How well do first-principles methods describe Bi7Ta3O18 (P1)?

Volume
- experiment: 14.47 Å³/atom (293 K, diffraction)
- calculated, r²SCAN+rVV10: 14.33 Å³/atom
- calculated, r2SCAN meta-GGA: 14.66 Å³/atom
- calculated, HSE06 hybrid DFT: 14.81 Å³/atom